Simulation summary

TaW2N3 (P-6m2, hexagonal) by GGA-PBE -> density of states within about 0.2 eV of the Fermi energy 0.430 states/eV per atom, Hill-averaged shear modulus G_H 178.8 GPa, aggregate Young's modulus Y (VRH) 460.9 GPa, elastic tensor component C11 633.0 GPa, elastic tensor component C12 175.3 GPa, elastic tensor component C13 242.5 GPa
CdSbS2Br (C2/m, monoclinic) by r²SCAN -> ρ 4.980 g cm⁻³, average nearest-neighbor distance ⟨d_NN⟩ 2.605 Å, unit-cell parameter a 13.06 Å, b-axis length 3.943 Å, cell parameter along the c axis 9.799 Å, lattice parameter β (conventional cell) 91.60 ° [experiment: a = 12.938 Å (293.15 K, X-ray diffraction, on the paper's own axes)]
Ge2Ga2Te5 (P-3m1, trigonal) by revTPSS -> density of states within about 0.2 eV of the Fermi energy 0.356 states/eV per atom
HfTaGe2 (P4/mmm, tetragonal) by MACE-MPA-0 (machine-learned potential) -> Hill-averaged shear modulus G_H 49.93 GPa, aggregate Young's modulus Y (VRH) 133.0 GPa, elastic tensor component C11 198.2 GPa, elastic tensor component C12 150.0 GPa, elastic tensor component C13 46.44 GPa, elastic tensor component C33 303.0 GPa
CoPd3Si4 (Pm, monoclinic) by optB88-vdW (remark: doubtful: it includes the strain energy of another functional's geometry) -> ΔH_f -0.42 eV/atom
InGaAlP3 (Cm, monoclinic) by MACE-MPA-0 (machine-learned potential) (remark: without LO-TO splitting) -> ω_max(Γ) 404 1/cm
titanium(III) oxychloride, 2D sheet by PBE+U -> WF 5.15 eV
cubic double perovskite strontium magnesium tungstate by GGA-PBEsol -> theoretical lowest direct band-gap energy E_dir 3.003 eV [experiment: Sr2MgWO6 (I4/m): optical gap = 3.6 eV (at room temperature, from the onset of optical absorption)]
Li2MgCr3O8 (R-3m, rhombohedral) by PBE+U -> magnetic moment per atom 0.43 Bohr magnetons per atom
WPb2 (P6_422, hexagonal) by r²SCAN -> theoretical bandgap 0.00 eV
B2 RuAl (Pm-3m), -1.5% biaxial strain in the (001) plane by GGA-PBEsol -> lowest zone-center optical phonon frequency (negative if imaginary) 330.0 1/cm
SrCdO2 (P4/mmm, tetragonal) by GGA-PBEsol -> average volume per atom 15.6 A^3/atom
Ba2ZrTiO6 (P4/mmm, tetragonal), +2.4% axial strain in the [001] direction by GGA-PBEsol -> average volume per atom 13.8 A^3/atom
TaRuCoAl (P4mm, tetragonal) by GGA-PBE -> ΔH_f -0.49 eV/atom
Ni3AuAl (P2_13, cubic) by GGA-PBE -> ΔH_f -0.13 eV/atom
BiSbTe3, 2D sheet, +3% equibiaxial in-plane strain by HSE06@PBE -> theoretical bandgap 0.91 eV